DFT results

Compound & Symmetry & measured & Method & Remark & Result \\
\hline
Mn$_2$VO$_5$ & Pnma, No. 62 & - & hybrid DFT (HSE06) & - & theoretical least direct gap 2.71 eV; density 4.09 g/cm³; energy above competing phases 29 meV/atom \\
half-Heusler ScNiSb & F-43m, No. 216 & - & hybrid DFT (HSE06) & - & theoretical least direct gap 1.55 eV \\
ZnIn$_2$O$_4$ & P4$_1$22, No. 91 & - & DFT (r2SCAN) & - & theoretical least direct gap 1.21 eV \\
rock-salt ScN & - & smallest direct gap = 2.1 eV (rock-salt), density = 4.21 g/cm³ (B1) & hybrid DFT (HSE06) & - & theoretical least direct gap 2.00 eV; density 4.33 g/cm³ \\
Lu$_2$S$_3$ & R-3c, No. 167 & density = 6.26 g/cm³ (rhombohedral, 298 K) & hybrid DFT (HSE06) & - & theoretical least direct gap 3.89 eV; density 6.19 g/cm³; energy above competing phases 15 meV/atom \\
wolframite-type ScTaO$_4$ & - & - & hybrid DFT (HSE06) & - & theoretical least direct gap 5.83 eV; theoretical band gap with spin-orbit coupling 5.82 eV \\
Sn3Se4 & Pbam & - & hybrid DFT (HSE06) & - & theoretical least direct gap 0.56 eV \\
Ca$_3$Ga$_2$Ge$_4$O$_{14}$ & C2, No. 5 & - & hybrid DFT (HSE06) & - & theoretical least direct gap 5.08 eV; theoretical band gap with spin-orbit coupling 5.08 eV \\
GaTiTaO6 & P42nm & - & r2SCANh & - & theoretical least direct gap 3.26 eV; theoretical band gap with spin-orbit coupling 3.26 eV; density 6.87 g/cm³; energy above competing phases 24 meV/atom \\
Ca$_2$HgO$_3$ & R-3m, No. 166 & - & hybrid DFT (HSE06) & - & theoretical least direct gap 4.02 eV; density 5.69 g/cm³; energy above competing phases 14 meV/atom \\
Ba3MoN4 & Pbca & - & hybrid DFT (HSE06) & - & theoretical least direct gap 2.81 eV; density 5.44 g/cm³; energy above competing phases -62 meV/atom \\
Li$_2$ZnSnS$_4$ & Pc, No. 7 & band gap = 2.87 eV (powder, diffuse reflectance) & hybrid DFT (HSE06) & - & theoretical least direct gap 3.36 eV \\
corundum-type Ga$_2$O$_3$ & - & smallest direct gap = 5.3 eV (α (corundum)), band gap = 5.1 eV (α, corundum), density = 6.44 g/cm³ (α, X-ray density) & hybrid DFT (HSE06) & - & theoretical least direct gap 4.89 eV; theoretical band gap with spin-orbit coupling 4.64 eV; density 6.47 g/cm³; energy above competing phases 29 meV/atom \\
Sr$_2$O(CN$_2$) & Ibam, No. 72 & - & hybrid DFT (HSE06) & - & theoretical least direct gap 4.62 eV \\
icosahedral boron arsenide (B$_6$As) & - & band gap = 3.47 eV (0 K, photoluminescence at 8-294 K); B6As (R-3m): smallest direct gap = 3.46 eV (film, room-temperature spectroscopic ellipsometry) & hybrid DFT (HSE06) & - & theoretical least direct gap 3.58 eV; theoretical band gap with spin-orbit coupling 3.40 eV \\
Cs$_2$PtS$_2$ & Immm, No. 71 & - & hybrid DFT (HSE06) & - & theoretical least direct gap 2.74 eV \\
BaCaTi2O6 & Pmm2 & - & DFT (r2SCAN) & - & theoretical least direct gap 2.84 eV \\
BaBe$_2$P$_2$ & I4/mmm, No. 139 & - & hybrid DFT (HSE06) & - & theoretical least direct gap 0.92 eV; theoretical band gap with spin-orbit coupling 0.78 eV \\
NdZnAsO & P4/nmm & band gap = 1.9 eV (optical) & hybrid DFT (HSE06) & 4f levels left out & theoretical least direct gap 1.61 eV \\
AgMg2GaS4 & I-42m & - & hybrid DFT (HSE06) & - & theoretical least direct gap 3.37 eV \\
SrSiTeO$_6$ & P312, No. 149 & - & DFT (r2SCAN) & - & theoretical least direct gap 4.50 eV \\
Sr$_2$NCl & R-3m, No. 166 & - & hybrid DFT (HSE06) & - & theoretical least direct gap 2.88 eV \\
AgCoF$_6$ & P-1, No. 2 & - & r2SCAN+U & - & theoretical least direct gap 0.90 eV \\
Bi$_2$Ge$_3$O$_9$ & P6$_3$/m, No. 176 & - & hybrid DFT (HSE06) & - & theoretical least direct gap 4.53 eV \\
Ba2In2O5 & Ima2 & optical gap = 2.94 eV (at an unstated temperature, by diffuse reflectance spectroscopy, on a polycrystal) & hybrid DFT (HSE06) & - & theoretical least direct gap 2.29 eV; theoretical band gap with spin-orbit coupling 2.29 eV; density 6.36 g/cm³; energy above competing phases -6 meV/atom \\
Na2InAlTe4 & I-42m & - & HSEsol & - & theoretical least direct gap 1.72 eV; density 4.96 g/cm³ \\
half-Heusler HoPtSb & - & - & r2SCAN+rVV10 & 4f levels left out & theoretical least direct gap 0.50 eV \\
Sr$_4$GeP$_4$ & P-43n, No. 218 & - & hybrid DFT (HSE06) & - & theoretical least direct gap 1.75 eV; theoretical band gap with spin-orbit coupling 1.72 eV \\
NiV$_2$O$_6$ & P-1, No. 2 & - & r2SCAN+U+rVV10 & - & theoretical least direct gap 2.19 eV \\
Al$_2$Ge$_2$O$_7$ & C2/c, No. 15 & - & hybrid DFT (HSE06) & - & theoretical least direct gap 5.69 eV; theoretical band gap with spin-orbit coupling 5.69 eV \\
Zn3BeSe4 & P-43m & - & hybrid DFT (HSE06) & - & theoretical least direct gap 2.93 eV; theoretical band gap with spin-orbit coupling 2.79 eV; density 5.03 g/cm³; energy above competing phases 21 meV/atom \\
chalcopyrite MgSiAs$_2$ & - & band gap = 1.83 eV & HSE06+D3 & - & theoretical least direct gap 1.68 eV; density 3.74 g/cm³; energy above competing phases -5 meV/atom \\